First-principles data

| crystal | symmetry | case | theory | remark | formation energy [eV per atom] | experiment |
|---|---|---|---|---|---|---|
| ordered Cs$_{0.25}$K$_{0.75}$ | P4/mmm, No. 123 | - | SCAN | doubtful: it includes the strain energy of another functional's geometry | 0.02 | - |
| pyrite TiO$_2$ | - | - | r²SCAN | doubtful: it includes the strain energy of another functional's geometry | -3.15 | TiO2 (phase not stated): formation enthalpy = -939.7 kJ/mol (298.15 K) |
| NbVO$_5$ | Cc, No. 9 | - | LDA | doubtful: it includes the strain energy of another functional's geometry | -2.78 | - |
| CdSn$_3$O$_4$ | Amm2, No. 38 | free-standing 2D crystal, 1-layer | PBE+D3(BJ) | - | -1.08 | - |
| In2GaAl3Sb5As | Cm | - | r²SCAN | - | -0.27 | - |
| LuIn$_3$ | Pm$\bar{3}$m, No. 221 | - | PBEsol | - | -0.39 | - |
| YScO3 | R-3 | - | MACE-MPA-0 (machine-learned potential) | - | -3.66 | - |
| PdSbSe | P2$_1$3, No. 198 | - | PET-OMat-S (machine-learned potential) | - | -0.41 | - |
| TiNbCN | P$\bar{6}$m2, No. 187 | - | r²SCAN | - | -1.16 | - |
| alpha-HGaO2 | Pnma | - | PBE | doubtful: it includes the strain energy of another functional's geometry | -1.52 | formation enthalpy = -705.1 kJ/mol, or -1.827 eV/atom (powder, from solubility measurements and heat-capacity entropy) |
| CsRbSnCl$_6$ | F$\bar{4}$3m, No. 216 | - | PBEsol | - | -1.59 | - |
| Ca$_2$TiGeN$_4$ | I$\bar{4}$, No. 82 | - | TPSS | doubtful: it includes the strain energy of another functional's geometry | -0.99 | - |
| Sn2GeSi5 | Amm2 | - | LDA | - | 0.09 | - |
| HfZrAl6 | Cmcm | - | r²SCAN | - | -0.48 | - |
| HfWC | P3m1, No. 156 | - | PBEsol | - | -0.45 | - |
| ordered HfSnS$_{1.5}$Te$_{2.5}$ | Pm, No. 6 | - | revPBE | doubtful: it includes the strain energy of another functional's geometry | -0.60 | - |
| LaTaO4 | Cmc21 | - | r²SCAN | - | -3.52 | - |
| Ta2MoCo | Fm-3m | - | MACE-MPA-0 (machine-learned potential) | - | -0.16 | - |
| zinc blende TaC | - | - | r²SCAN | - | -0.25 | TaC (Fm-3m): formation enthalpy = -35 kcal/mol, or -0.759 eV/atom (298 K) |
| PbLi2Sn | Fm-3m | - | PBEsol | - | -0.33 | - |
| TiSn$_2$S$_6$ | C2/m, No. 12 | - | PBE+D3(BJ) | - | -0.76 | - |
| Be$_3$La$_2$As$_2$P$_2$ | Amm2, No. 38 | - | PET-MAD-S 1.6 (machine-learned potential) | - | -0.78 | - |
| Cs4NaLiSb2Cl12 | I4/mmm | - | MACE-MPA-0 (machine-learned potential) | - | -1.65 | - |
| cubic CdTe | - | - | PBEsol | - | -0.38 | formation enthalpy = -22.1 kcal/mol (zincblende) |
| ordered Zr$_{0.5}$Ti$_{0.5}$Si$_2$ | Amm2, No. 38 | - | PBEsol | - | -0.70 | - |
| ordered Cd$_{0.5}$Zn$_{0.5}$Al$_{0.5}$Ga$_{1.5}$O$_4$ | R3m, No. 160 | - | LDA | - | -2.29 | - |
| Zn2PBr | R3m | - | PET-OMat-S+D3(BJ) (machine-learned potential) | - | -0.42 | - |
| Sn$_2$ZnO$_3$ | P2$_1$/m, No. 11 | - | r²SCAN+D3(BJ) | - | -1.33 | - |
| ordered Hf$_{1.5}$Zr$_{0.5}$Ga | Fmm2, No. 42 | - | PET-OMAD-S (machine-learned potential) | - | -0.46 | - |
| Sc2InAlO6 | R3 | - | MACE-MPA-0+D3(BJ) (machine-learned potential) | - | -3.10 | - |
| ordered Sn$_{0.5}$Si$_{0.5}$O$_2$ | P$\bar{4}$2$_1$m, No. 113 | - | PBEsol | - | -2.15 | - |
| HfZrSnSe$_6$ | Cm, No. 8 | free-standing 2D crystal, 1-layer | PBE+D3(BJ) | - | -0.89 | - |